Computed values

Ba2ZrTiO6 (#225) ((001) in-plane biaxial strain of +1.5%) was studied in DFT (PBEsol), where its theoretical minimum direct energy gap equals 2.251 eV.
Within TPSS, In3AlAs4 (#8) (+2% [100] uniaxial strain, lateral dimensions fixed) is found to have a theoretical bandgap energy of 0.00 eV.
A free-standing 2D crystal of NaSbSeTe was studied in DFT (PBEsol), where its lattice parameter a equals 4.227 Å, its lattice parameter b equals 4.263 Å, its nearest-neighbor distance averaged over all atoms equals 2.748 Å, its z_max − z_min of the atomic positions equals 9.545 Å, its distance from sodium to the closest atom in its first coordination shell equals 3.001 Å and its longest Na–neighbour distance in the first coordination sphere equals 3.280 Å.
AuAg2In (#156) ((11-20) in-plane biaxial strain of -1.2%) was studied in DFT (PBE), where its average of the two in-plane principal stresses (tension taken as positive) equals -0.296 GPa.
Pb3STe2 (#139) was studied in r2SCAN meta-GGA, where its ρ_calc equals 7.788 g/cm^3, its nearest-neighbor distance averaged over all atoms equals 3.077 Å, its lattice parameter a equals 4.514 Å, its unit-cell edge length c equals 19.02 Å and its mean distance between the lead site and the 6 closest atoms equals 3.189 Å.
Within PET-OMat-S (machine-learned potential), TiWO5 (#107) is found to have a volume of 18.0 Å^3/atom.
SnSiGe2 (#156) ((0001) in-plane biaxial strain of -0.75%) was studied in GFN1-xTB (tight binding), where its elastic strain energy equals 0.842 meV per atom and its average of the two in-plane principal stresses (tension taken as positive) equals -0.753 GPa.
Within DFT (PBEsol), wurtzite GaAs (#186) is found to have a lattice parameter a of 4.011 Å, a unit-cell edge length c of 6.607 Å, a ρ_calc of 5.219 g/cm^3, a nearest-neighbor distance averaged over all atoms of 2.461 Å, a distance from arsenic to the closest atom in its first coordination shell of 2.461 Å and a longest As–neighbour distance in the first coordination sphere of 2.471 Å. Measurements on it find a = 3.989, c = 6.564 Å (powder). Measurements on GaAs (zincblende, F-43m) find a density of 5.32 g/cm³ (300 K).
InLiO (#123) was studied in MACE-MPA-0 (machine-learned potential), where its E_f equals -1.23 eV atom⁻¹.
A sheet of Bi2S3 (-2% biaxial strain in its plane) was studied in PBE0@PBE, where its E_vac − E_VBM equals 7.02 eV.
Within PBE+D3(BJ), epsilon-InSe (#187) is found to have an E_f of -0.48 eV atom⁻¹. Measurements on InSe (R3m) find a formation enthalpy of -118 kJ/mol, or -0.611 eV per atom (at 298 K).
Within revPBE, SrCd2As2 (#164) ((0001) in-plane biaxial strain of -1.2%) is found to have a theoretical minimum direct energy gap of 0.381 eV.